First-principles data

| Crystal | Symmetry | Case | experimental value | Functional | Remark | Result |
|---|---|---|---|---|---|---|
| delafossite LaCuO2 | #166 | neutral La vacancy, relative to the pure elements, supercell of 32 atoms | - | PBEsol | - | formation energy E_f 10.94 eV |
| cubic PtGa | #198 | neutral Ga-on-Pt antisite, simulation box of 32 atoms | - | r²SCAN | - | electronic density of states near the Fermi level (within about 0.4 eV) 0.188 states/eV per atom |
| Na3SbO3 | I-43m | neutral Sb vacancy, 28-atom cell, from the pure elements | - | rSCAN | doubtful: it includes the strain energy of another functional's geometry | formation energy E_f 7.71 eV |
| monoclinic WMo3S2Se6 | #8 | neutral Mo vacancy (site 1 of 3), relative to the pure elements, supercell of 24 atoms | - | PBE+D3(BJ) | - | formation energy E_f 5.42 eV |
| cubic HgPb3S4 | #221 | - | - | PBEsol | - | ΔE_f -0.40 eV per atom |
| LuN | Fm-3m | (001) surface, 14.3 Å film | - | r²SCAN | - | electron affinity 2.87 eV |
| Fe2Co5 | - | (100) slab, thickness ≈ 8 Å, indexed as {310} in the underlying cubic cell, Ru substituted for the outermost Fe | - | r²SCAN | - | work function 4.45 eV |
| tetragonal SiC | #139 | substitutional N impurity at the C site, +2% biaxial strain in the (001) plane, 1/16 doping | - | r²SCAN | doubtful | electronic density of states near the Fermi level (within about 0.4 eV) 0.055 states/eV per atom |
| rhombohedral PbCdSeTe | #160 | - | - | PBE | - | cell volume per atom 29.2 Å³/atom |
| bcc Fe | - | (001) slab, film 7.0 angstroms in thickness | work function 4.67 eV ((001) face) | optB88-vdW | - | work function 4.23 eV |
| Mg3H2Cl4 | - | (100) slab, about 7 Å thick, orientation given in the ordered crystal's axes, with bromine in place of the outermost chlorine | - | PBEsol | - | distance between the outermost atomic planes 7.981 angstrom; substituent–host nearest-neighbor distance in the film 2.471 angstrom |
| BaCd2P2 | P-3m1 | - | band gap 1.51 eV (extrapolated with Varshni's formula, for 0 K, by photoluminescence) | PBE | - | theoretical widest band gap in the vicinity of the Fermi level 0.793 eV; theoretical energy gap between occupied and unoccupied states 0.793 eV |
| rhombohedral ZnHfO3 | #161 | - | - | PBE0 | - | theoretical band gap 6.16 eV |
| trigonal ScGe2SbTe5 | #156 | substitutional B impurity at the Ge site (site 2 of 2), substituted fraction x = 1/8 | - | rev-vdW-DF2 | - | a 4.197 angstrom; c 17.13 angstrom; avg. dopant–NN distance (6 neighbors) 2.822 angstrom; per-atom volume change ΔV/V_0 -0.426 % |
| trigonal MgZn2O3 | #156 | neutral O vacancy (site 5 of 6), simulation box of 36 atoms | - | PBE | - | mean outward NN displacement Δr around the defect -0.125 angstrom; largest host-atom relaxation distance 0.183 angstrom |
| rhombohedral In2PSb | #160 | (11-20) slab, film 4.4 angstroms in thickness | - | PBE | - | ionization potential 5.04 eV |